[PBEsol] K₂SrZn₂S₄ (space group C2/m, #12), (010) facet, 8.0 Å film: ionization energy = 4.17 eV
[HSE06] FeAl (space group Imma, #74) (remark: doubtful: it includes the strain energy of another functional's geometry): formation energy = -0.14 eV/atom; vs expt.: FeAl (Pm-3m): formation enthalpy -50 kJ/mol, or -0.26 eV/atom (thermochemical measurement)
[SG4] In₅Ga₃Te₄Se₄ (space group P3m1, #156), I_Se (site 2 of 4), 1 in 12: calculated widest gap near the Fermi level = 0.214 eV, calculated gap between filled and empty levels = 0.000 eV
[HSE06] Pd₂AgSb (space group Fm-3m, #225), (110) facet, 4.6 Å film: calculated band gap = 0.00 eV
[PBEsol] Ir₅Rh₄ (space group Immm, #71): density of states within about 0.2 eV of the Fermi level = 1.031 states/eV per atom, shear modulus (Hill average) = 211.8 GPa, Young's modulus (Hill average) = 528.1 GPa, Poisson's ratio (Hill average) = 0.246, longitudinal speed of sound in a polycrystal = 5.858 km/s, transverse speed of sound in a polycrystal = 3.398 km/s
[LDA] Y₅TiN₆ (space group C2/m, #12) (remark: doubtful: it includes the strain energy of another functional's geometry): formation energy = -2.10 eV/atom
[r²SCAN] MgLaRu (space group P31m, #157), neutral V_La, 27-atom cell, from the pure elements: formation energy = 3.60 eV
[HSE06] Ca₂AuGa (space group P4/mmm, #123), neutral V_Ca, 32-atom cell, from the pure elements (remark: doubtful: it includes the strain energy of another functional's geometry): formation energy = 0.95 eV
[r²SCAN] SrPd₂Sb₂ (space group P4/nmm, #129), (100) facet, 11.6 Å film: density of states within about 0.2 eV of the Fermi level = 0.465 states/eV per atom
[BLYP] SnSi7GeC (space group Cm) (remark: doubtful: it includes the strain energy of another functional's geometry): energy of mixing from SnSi8C and SnGe8C in the Cm structure = -4.608 meV/atom
[PBEsol+SOC] Hf3VN4 (space group Pm-3m) (remark: not the ground state): calculated band gap = 0.00 eV
[r²SCAN] Li2CuAsS4 (space group I-42m), Ni substituting for Li, 1 in 8: substitution energy = 2.21 eV
[PBEsol] RbHg₂F₅ (space group Immm, #71), neutral V_Rb, 32-atom cell, from the pure elements: formation energy = 5.51 eV
[PET-MAD-S 1.6 (machine-learned potential)] Hf₅Al₂N₃ (space group R-3m, #166), neutral V_Al, 40-atom cell, from the pure elements: formation energy = 2.97 eV
[r²SCAN+rVV10] zinc-blende ZnSe (space group F-43m), Hg substituting for Zn, 1 in 27: calculated widest gap near the Fermi level = 1.721 eV, calculated gap between filled and empty levels = 1.721 eV; vs expt.: undoped ZnSe (F-43m): band gap 2.6 eV (0 K)
[HSE06] LiVO2 (space group I41/amd), neutral O interstitial, 32-atom cell, from the pure elements (remark: doubtful: it includes the strain energy of another functional's geometry): formation energy = 2.64 eV
[PBEsol] Sc₂BiSbO₈ (space group Cmmm, #65), (010) facet, 10.4 Å film: surface energy = 0.68 J/m2
[PBEsol] H4FeNBr3 (space group P63), C substituting for N, 1 in 4: density of states within about 0.4 eV of the Fermi level = 0.302 states/eV per atom, spin polarisation near the Fermi level = -99.26 %, net spin moment of the cell = 17 μB, largest spin moment on one atom = 3.590 μB
[PBEsol] CaSn2S3 (space group I4/mmm): elastic constant C44 = 18.74 GPa, Poisson's ratio (Hill average) = 0.267, longitudinal speed of sound in a polycrystal = 4.861 km/s, transverse speed of sound in a polycrystal = 2.742 km/s, elastic Debye temperature = 317.5 K
[LDA] Ge₃Si₈C (space group P3m1, #156), As_Si (site 5 of 8), 1 in 32: calculated gap between filled and empty levels = 0.000 eV
[PBEsol] ZrCu₂In, slab cut parallel to the (110) plane, about 9 Å thick, with Co for the outermost Cu: work function = 3.95 eV
[PBEsol] ordered Ga₀.₃₇₅Al₀.₆₂₅P (space group R3m, #160), neutral V_Ga (site 3 of 3), 48-atom cell (remark: doubtful: the moment doesn't fit the electron count, so bands are partly filled on this k-mesh): net spin moment of the cell = 0.750 μB, largest spin moment on one atom = 0.223 μB
[PBEsol] SrAgAl₆ (space group P4/mmm, #123): elastic constant C33 = 106.5 GPa, elastic constant C44 = 38.54 GPa, Poisson's ratio (Hill average) = 0.310, longitudinal speed of sound in a polycrystal = 5.361 km/s, transverse speed of sound in a polycrystal = 2.812 km/s, elastic Debye temperature = 342.7 K
[LDA] RuB2 (space group Pmmn), Nb substituting for Ru, 1 in 8 (remark: doubtful: it includes the strain energy of another functional's geometry): substitution energy = -0.39 eV
[r²SCAN] Cd₂Zn₂S₃Te (space group Pm, #6), neutral Zn_Cd (next to 3 S and 1 Te), 32-atom cell: mean outward shift of the defect site's first shell of neighbours = -0.162 Å, largest shift of a host atom = 0.167 Å
[r²SCAN] Ca2MnBr6, Se substituting for Br (next to 2 Ca and 1 Mn) in a sheet, 1 in 18: lattice constant a = 4.107 Å, lattice constant b = 21.37 Å, height between the outermost atoms = 3.249 Å, mean distance from the doped site to its 3 nearest neighbours = 2.714 Å, change in area per atom = -0.448 %
[r²SCAN] B19 VPt (space group Pmma, #51), (001) facet, 14.2 Å film: mean distance to the nearest neighbour = 2.656 Å, distance between the film's outermost nuclei = 12.48 Å, shortest distance between two atoms = 2.639 Å
[r²SCAN+D3(BJ)-ATM] CaGa₄O₇ (space group C2/c, #15), S_O (site 1 of 4), 1 in 14: substitution energy = 3.05 eV
[r²SCAN-L] TaMoReSe6, sheet: ionization energy = 5.15 eV
[PBEsol] VIr₈Ni₂ (space group C2/m, #12), (100) facet, 6.5 Å film: surface energy = 2.91 J/m2
[SCAN+rVV10] YbAuSb (space group P6₃mc, #186), (10-10) facet, 12.1 Å film: work function = 4.29 eV
[N12] Lu₂MoO₆ (space group I-42m, #121), Sc_Lu, 1 in 8: calculated widest gap near the Fermi level = 3.538 eV, calculated gap between filled and empty levels = 3.538 eV